[perturbation theory (r2SCAN)] Sc3InTe6 (space group R3), temperature: 900, bands: hse06, carriers: holes, doping: 19: electronic permittivity, as AMSET was given it = 13.3
[r2SCAN] Li₄H (space group R3̄m): bulk modulus = 18 GPa
[r2SCAN] Sc₁₈C₂O₆N₉H (space group Pmmm): bulk modulus = 188 GPa
[r2SCAN] Pd₂Li₂H₃ (space group Cmmm): formation energy = -0.39 eV per atom
[r2SCAN+rVV10] Sb₅Se₈ (space group F4̄3m): spin polarisation of the current, negative for the minority spin = 0.00 %, root-mean-square Fermi velocity = 1.82 10⁵ m/s, lowest plasma frequency of any direction = 1.12 eV, resistivity times mean free path = 74.0 10⁻¹⁶ Ω m², resistivity times mean free path, along the best axis = 74.0 10⁻¹⁶ Ω m², resistivity times mean free path, along the worst axis = 74.0 10⁻¹⁶ Ω m²
[r2SCAN+rVV10] CrCu₃S₃ (space group R3̄): density = 5.28 g/cm³, energy above competing phases = 83 meV/atom, cohesive energy = 4.09 eV/atom
[r2SCAN] Mn₂GdO₅ (space group Pbam): density = 6.49 g/cm³, energy above competing phases = -73 meV/atom, cohesive energy = 5.78 eV/atom [expt.: density = 6.46 g/cm³ (X-ray)]
[r2SCAN+U with independent particles and r2SCAN+U's gap] Fe₂CuKO₄ (space group P6̄m2): spread of the onset of absorption between polarisations = 0.00 eV, electronic permittivity by independent particles = 6.13, absorption coefficient at 589 nm = 6.92 per μm, limiting solar efficiency of a film 30 nm thick = 8.9 %
[HSE06] ordered Ga₀.₇₅Al₁.₂₅O₃ (space group P1): theoretical least direct gap = 5.57 eV, energy above competing phases = 7 meV/atom
[Boltzmann equation in r2SCAN] Be₄ZnS₅ (space group I4̄), temperature: 300: mean lattice thermal conductivity at 300 K by the Boltzmann equation in r2SCAN = 29.41 W/(m K), lattice thermal conductivity in r2SCAN at 300 K in the worst direction = 29.4 W/(m K), ratio of the best direction's lattice thermal conductivity to the worst's at 300 K by the Boltzmann equation in r2SCAN = 1.00, mean width of the phonons, as a share of their frequency, at 300 K by the Boltzmann equation in r2SCAN = 0.49 %, share of the lattice thermal conductivity that is tunnelling between modes at 300 K by the Boltzmann equation in r2SCAN = 0.54 %
[r2SCAN] AuPO₄ (gold(III) phosphate) (space group C2/c): volume = 14.2 Å³ per atom
[r2SCAN+rVV10] ScAsTe₃ (space group Pnma): formation energy = -0.68 eV per atom
[r2SCAN] Ga₂Bi₇O₁₁ (space group Aem2), wavelength: 555, thickness: 200: least plasma energy over polarisations = 0.03 eV, ratio of the second-greatest to the greatest of the three principal plasma energies = 1, width of the clear window above the lowest plasmon = 0.13 eV, reflectance at 555 nm = 23 %, plasmonic quality −ε1/ε2 at 555 nm = 0.00, lightness L* = 55
[Boltzmann equation in r2SCAN+U] NiPd(BO3)2 (space group R-3), temperature: 300 (remark: without scattering by spins): mean lattice thermal conductivity in r2SCAN+U at 300 K = 29.7 W/(m K), lattice thermal conductivity in its worst direction at 300 K by the Boltzmann equation in r2SCAN+U = 21.69 W/(m K), ratio of the best direction's lattice thermal conductivity to the worst's at 300 K by the Boltzmann equation in r2SCAN+U = 1.55
[r2SCAN] ordered Ga₁.₅Al₁.₅O₄ (space group Cm): formation energy = -2.60 eV per atom
[r2SCANh] wurtzite lithium fluoride (space group P6₃mc): volume = 9.8 Å³ per atom [expt.: LiF (Fm-3m): volume = 8.17 Å³/atom (diffraction)]
[PBE0] CdLuF₅ (space group C2/c): theoretical band gap = 7.41 eV
[HSE06] Bi₂Ca₂O₅ (space group P1̄): theoretical least direct gap = 3.85 eV
[r2SCAN] Ga₂CaSi₂As₂ (space group R3̄m), (011̄5)-oriented surface: surface energy = 0.86 J/m²
[r2SCAN] MoVNb₂Se₆ (space group P6₃/mcm): formation energy = -0.96 eV per atom
[r2SCAN+U] NiKCs₄O₄ (space group P2₁/c): volume = 27.9 Å³ per atom
[r2SCAN] MoVLaCaO₆ (space group P2₁): density = 5.83 g/cm³, energy above competing phases = 31 meV/atom, cohesive energy = 6.28 eV/atom
[r2SCAN] ZrGeO4 (space group I41/a): electronic permittivity = 4.55, lowest optical vibration at Γ = 169 cm⁻¹, highest vibration at Γ, with the longitudinal shift = 824 cm⁻¹, mean frequency of the polar vibrations = 261 cm⁻¹
[r2SCAN] AlIr₃Ge₃ (space group P4₁2₁2): theoretical band gap = 0.39 eV